Simulation summary

Formula & Space group & Case & observed & Theory & Remark & Result \\
\hline
Bi$_{2}$CdO$_{2}$Se$_{2}$ & P4$_{2}$/nmc, #137 & - & - & HSE06 & - & theoretical direct band gap 2.16 eV \\
AgPb$_{2}$YSe$_{4}$ (silver lead yttrium selenide) & C2/m, #12 & - & - & r2SCAN+rVV10 & - & density 7.26 g cm⁻³; crystal binding energy relative to isolated atoms 4.08 eV atom⁻¹ \\
ThZrC2 & I41/amd & no spin & - & r²SCAN & - & mean atomic volume 16 Å³ per atom \\
RbTaReO$_{6}$ (rubidium tantalum rhenium oxide) & Imma, #74 & - & - & r2SCAN+rVV10 & - & current spin polarization along the optimal direction 0.0 %; max. AM spin splitting 0.00 eV; average altermagnetic spin splitting 0.000 eV \\
Cu$_{2}$S (copper sulfide) & P$\bar{1}$, #2 & - & Cu2S (γ (chalcocite), P21/c): smallest direct gap 1.7 eV (film, 300 K, transmission and reflection) & HSE06 & - & theoretical direct band gap 1.64 eV \\
NaMgAs (sodium magnesium arsenide) & Pnma, #62 & - & - & HSEsol & - & E$_{form}$ -0.7 eV atom⁻¹ \\
Pb2Hg4CdF10 & I4/mmm & gap: HSE06, wavelength: 589, thickness: 500 & - & r2SCAN with independent particles and HSE06's gap, where absorption reaches 1 per μm & by direct transitions alone, 0.95 eV above the indirect gap & photon energy at α = 1 × 10⁴ cm⁻¹ 3.88 eV \\
Nb$_{6}$O$_{12}$I$_{7}$ & C2/m, #12 & - & - & r²SCAN & - & E$_{form}$ -2.1 eV atom⁻¹ \\
Na$_{2}$RuNbO$_{6}$ (sodium ruthenium niobium oxide) & R$\bar{3}$, #148 & - & - & r²SCAN & - & E$_{form}$ -2.0 eV atom⁻¹ \\
BaAgSb (barium silver antimonide) & P4/nmm, #129 & - & - & r2SCAN+rVV10 & - & magnetic moment 0.0 μB per atom \\
GdPt & Cmcm & - & GdPt (Pnma): formation enthalpy -218.6 kJ/mol, or -1.133 eV/atom (powder, direct synthesis calorimetry) & r²SCAN & - & E$_{form}$ -1.3 eV atom⁻¹ \\
orthorhombic MnP & Pnma & - & density 5.776 g/cm³ (X-ray) & r²SCAN & - & density 5.78 g cm⁻³; decomposition energy (negative if stable) -47 meV/atom; crystal binding energy relative to isolated atoms 3.87 eV atom⁻¹; DOS(E$_{F}$) 0.47 per eV per atom \\
KC$_{2}$N$_{3}$ & Cm, #8 & - & - & r2SCAN+rVV10 & - & density 2.28 g cm⁻³; crystal binding energy relative to isolated atoms 5.40 eV atom⁻¹ \\
KSbO$_{3}$ & Fd$\bar{3}$m, #227 & - & KSbO3 (R-3): volume 15.11 Å³/atom (diffraction) & HSE06 & - & mean atomic volume 14 Å³ per atom \\
TlAgCd$_{2}$Se$_{4}$ (thallium silver cadmium selenide) & I$\bar{4}$2m, #121 & - & - & r2SCAN+rVV10 & - & magnetic moment 0.0 μB per atom \\
H2SiO2 & P41212 & - & - & r²SCAN & - & density 2.02 g cm⁻³; decomposition energy (negative if stable) 13 meV/atom; crystal binding energy relative to isolated atoms 4.80 eV atom⁻¹ \\